Simulation summary

Formula & Space group & Case & experiment & Theory & Remark & Result \\
\hline
cubic double perovskite Cs₂NaBiF₆ & - & - & - & PET-MAD-S 1.6 (machine-learned potential) & - & lowest Γ-point phonon frequency excluding acoustic modes (imaginary reported as negative) 58.71 cm^-1 \\
LiAgCl$_2$ & R$\bar{3}$m, rhombohedral & - & - & PBE+D3(BJ) & - & V/N 19 Å^3/atom \\
NaLiTa2O6 & R32 & - & - & SevenNet-l3i5 (machine-learned potential) & - & elastic stiffness constant C$_{44}$ 75.61 GPa; isotropic Poisson ratio (VRH) 0.252; polycrystalline P-wave velocity 5.873 km s⁻¹; v$_t$ (polycrystal) 3.381 km s⁻¹; Debye temperature derived from elastic moduli 493.4 K \\
Li$_2$AgHF$_2$ & P$\bar{3}$m1, trigonal & -2.25% biaxial strain in the (0001) plane & - & DFT (PBEsol) & - & V/N 10 Å^3/atom \\
Sr$_2$PbTiO$_6$ & P4/mmm, tetragonal & - & - & DFT (PBEsol) & - & V/N 13 Å^3/atom \\
InGaS$_2$ & P$\bar{6}$m2, hexagonal & - & - & PBE+D4 & - & hole eff. mass (directional harmonic avg.) 0.311 mₑ; G$_H$ 21.46 GPa; isotropic Young's modulus in the Voigt–Reuss–Hill (VRH) scheme 53.91 GPa; elastic stiffness constant C$_{11}$ 93.03 GPa; elastic stiffness constant C$_{12}$ 28.51 GPa \\
Ga3AlN4 & Pm & +2.4% uniaxial strain along [010] & Ga3AlN4 (alloy, P63mc): band gap = 3.95 eV (film, 106 nm, 300 K, spectroscopic ellipsometry) & HSE06@PBE & - & calculated energy gap 3.6 eV \\
Li$_2$GaAlO$_4$ & C2/m, monoclinic & +1% biaxial strain in the (001) plane & - & PBE0@PBE & - & calculated energy gap 6.9 eV \\
Cs6OBr4 & R-3c & - & - & SevenNet-0 (machine-learned potential) & - & V/N 46 Å^3/atom \\
Pb$_2$CGe & Pmn2$_1$, orthorhombic & - & - & DFT (PBEsol) & - & formation energy per atom 1.0 eV atom⁻¹ \\
Sn4ZnS5 & I4/mmm & - & - & r²SCAN+rVV10 & - & V/N 24 Å^3/atom \\
HgZnSe$_2$ & P6$_3$mc, hexagonal & P3m1 order with 50% unlike pairs & - & HSE06 hybrid DFT & doubtful: it includes the strain energy of another functional's geometry & total energy minus that of the P3m1 configuration in which 25% of pairs are unlike 0.782 meV/atom \\
cubic antiperovskite Ca$_3$NBi & - & - & - & PBE+D3(BJ) & - & calculated lowest direct band-gap energy E$_{dir}$ 0.361 eV \\
SrMnCoAs$_2$ & I$\bar{4}$m2, tetragonal & -1.6% biaxial strain in the (001) plane & - & DFT (PBEsol) & - & DOS within ~0.2 eV of E$_F$ 0.755 states/eV per atom; spin polarization ratio near the Fermi energy -32.67 %; maximum local spin moment 2.058 Bohr magnetons; mean in-plane stress σ$_∥$ (positive = tensile) -1.283 GPa \\
NaLaAg$_{10}$ & P6/mmm, hexagonal & - & - & DFT (PBEsol) & - & formation energy per atom -0.1 eV atom⁻¹ \\
Ag3Hg3Sn2 & Pmm2 & - & - & PET-OMAD-S (machine-learned potential) & without LO-TO splitting & top zone-centre optical mode 142 cm^-1 \\